First-principles data

According to the study of a defect (r2SCAN+rVV10, against HSE06's band edges), Hᵢ in ReTeSe (space group P1̄) has a defect formation enthalpy at mid-gap EF under the growth conditions most favourable to the defect of 1.43 eV.

According to DFT-r2SCAN, Er₂Ni₂I (space group R3̄m) (remark: 4f moments left out) has a total magnetic moment per atom of 0.00 Bohr magnetons per atom.

According to our DFT code (PBEsol), Si: the Si(001) surface with 3 O and 1 H added, structure f9bfea has an energy referenced to the starting point of -7.52 eV.

At the DFT-r2SCAN level, Fe₈Be₄Si₄H (space group Pm) (no spin) shows an average volume per atom of 9.1 Å3/atom.

At the DFT-r2SCAN level, Hᵢ in ZrCoGa (space group P6̄2m) shows a H–host binding energy for a single guest atom of 0.60 eV, an excess volume of the cell with one added H atom over the pristine cell of 3.2 Å^3 and a change in total cell magnetisation on addition of one hydrogen atom of 0.85 Bohr magnetons.

At the DFT-r2SCAN level, Chevrel-phase lead molybdenum sulfide shows an average volume per atom of 19.2 Å3/atom. In the lab, PbMo6S8 (R-3) shows a volume of 18.63 Å³/atom (diffraction).

At the DFT-PBE level, the (10-10) surface of ZrTe (space group P-6m2) shows a surface energy γ of 1.19 J/m2.

At the r2SCAN+rVV10 level, WOSe2 (space group Cmme) shows a theoretical density of 6.56 g/cm^3, an energy relative to the most stable decomposition products of 446 meV atom⁻¹ and an E_coh per atom of 4.80 eV/atom.

According to our DFT code (PBEsol), Al2O3: α-Al2O3 with 1 O and 1 H added, in charge state −1, structure 9e628a has an energy referenced to the starting point of -0.16 eV.

At the r2SCAN+rVV10 level, Th₂PaO₅Te (space group P4/nmm) (remark: the magnetic order is undecided) shows a total magnetic moment per atom of 0.11 Bohr magnetons per atom.

According to DFT-PBE, H–Si–NH–Si(CH2)(O)–F dimers at −1% strain has a combined strain and steric hindrance energy of 1.42 eV per dimer and an ionization energy (IE) of 4.37 eV.

At the DFT-r2SCAN level, lithium indium double tungstate (LiInW₂O₈) (space group C2/c) shows an average volume per atom of 11.5 Å3/atom. Experimentally, LiInW2O8 (C2/c) has a volume of 11.47 Å³/atom (293 K, diffraction).

At the r2SCAN+rVV10 level, lithium boronitride (Li₃BN₂) (space group P4₂/mnm) shows a total magnetic moment per atom of 0.00 Bohr magnetons per atom.

According to DFT-r2SCAN, the (310) surface of Y2MgNi2 (space group P4/mbm) (no spin) has a work function φ of 3.40 eV.

At the r2SCAN+rVV10 level, the (001) surface of TiOBr2 (space group C2) shows a valence band maximum below the vacuum level of 7.00 eV.

According to r2SCAN+rVV10, the (102) surface of YCuOSe (space group P4/nmm) has a surface energy γ of 0.86 J/m2.

At the a fit to the RPA's screening (on r2SCAN's bands) level, Na₃CH₂Cl₃ (space group Cmme) shows a screening parameter of 1.26 Å⁻¹.

At the VASP (PBEsol with hybrid band edges) level, zinc-doped GaSe (10^16 cm⁻³) codoped with oxygen (10^16 cm⁻³) and grown at T = 575 °C with anion share 1 shows a log10 p (cm^-3) of 15.23, an acceptor ionisation energy of 0.239 eV, a base-10 logarithm of the compensating charge per cubic centimeter of 14.95 and a dopant supersaturation of -0.176 eV.

At the vdW-DF3-opt2 level, Ac₂AsBr₂ (space group P3̄m1) shows an average volume per atom of 34.8 Å3/atom.

According to r2SCAN+D4, orthorhombic germanium(II) selenide has an E_exf of 26.7 meV Å⁻².

According to DFT-r2SCAN, Heusler Co₂FeSi has a total magnetic moment per atom of 1.50 Bohr magnetons per atom. Experiment gives it a saturation moment per atom of 1.5 μB (Heusler L2_1, low temperature magnetometry).

According to HSE06 defect energies in mass action, 4H-SiC, doped with 10^19.5 cm⁻³ Al, grown at 1800 °C with anion share 0.7 has a log10 p (cm^-3) of 18.31, a log₁₀(solubility/cm⁻³) of 19.75 and a dopant supersaturation of -0.186 eV.

At the DFT-r2SCAN level, Th₄Rh₄PbSn (space group Pmmm) shows a total magnetic moment per atom of 0.00 Bohr magnetons per atom.

According to r2SCAN+rVV10, magnesium monoiodide (MgI) (space group P3̄m1) has an average volume per atom of 36.6 Å3/atom.